At the revPBE level, CoSiTi (P-62m) (-3.6% biaxial strain in the (11-20) plane) shows a calculated energy gap of 0.00 eV.
According to r2SCAN meta-GGA, CdMg3O8Zn4 (Pm) (at 12 GPa) has a calculated energy gap of 2.05 eV.
According to DFT (PBE), Ca3O8PSb (R3m) (remark: doubtful: it includes the strain energy of another functional's geometry) has a formation energy per atom of -2.33 eV atom⁻¹.
According to HSE06 hybrid DFT, K2OSe (P63mc) has a calculated E_g (direct) of 2.265 eV.
According to PET-OMat-S (machine-learned potential), PbSiSn2 (R3m) has a B_0 of 37 GPa.
According to DFT (PBEsol), Cd4HgS5 (Cm) has a mass density of 5.395 g cm⁻³, a mean NN distance of 2.527 Å, a unit-cell parameter a of 13.70 Å, a b of 4.136 Å, a cell length c of 10.12 Å and a cell angle beta (conventional cell) of 119.5 °. As measured, Cd4HgS5 (phase not stated) has a density of 5.492 g/cm³ (orthorhombic, calculated from X-ray cell).
At the MS2 level, Zr2CN (P4/mmm) (+2.4% shear strain between [110] and [001]) shows a density of states within about 0.4 eV of the Fermi energy of 0.250 states/eV per atom, a strain energy E_s of 3.677 meV per atom and a τ of 3.889 GPa.
At the DFT (PBE) level, YScSi2O7 (C2/c) (C2 order with 33% unlike pairs) (remark: doubtful) shows a hole effective mass m_h* harmonically averaged over directions of 2.129 mₑ.
According to r2SCAN meta-GGA, HfMo2 (Fd-3m) (+1% uniaxial strain along [110]) has a density of states within about 0.2 eV of the Fermi energy of 0.490 states/eV per atom, a strain energy E_s of 1.093 meV per atom and a uniaxial tensile stress (negative in compression) of 2.006 GPa.
According to GFN1-xTB (tight binding), C3Ti4 (R3m) (+1% uniaxial strain along [0001]) has a strain energy E_s of 1.056 meV per atom and a uniaxial tensile stress (negative in compression) of 2.952 GPa.
At the DFT-LDA level, TiSSe (P21/m) (remark: doubtful: it includes the strain energy of another functional's geometry) shows a formation energy per atom of -1.31 eV atom⁻¹.
According to mBJ, Co2O7SiW (Cm) has a largest atomic spin magnetic moment of 2.791 μ_B.
At the revPBE level, O2V (I4/mmm) shows a net spin moment of 0.34 Bohr magnetons per atom.
According to SevenNet-0 (machine-learned potential), La4PbSb2 (I-42d) (+0.8% biaxial strain in the (001) plane) has a strain energy E_s of 1.124 meV per atom and a mean biaxial stress (tension positive) of 0.653 GPa.
According to r2SCAN meta-GGA, C2GeSi (P-6m2) has a calculated energy gap of 1.74 eV.
According to DFT-LDA, Sb2Te3 (R-3m) has a mean atomic volume of 30.6 Å³/atom. In the lab, Sb2Te3 (R-3m) shows a volume of 31.97 Å³/atom (302 K, diffraction).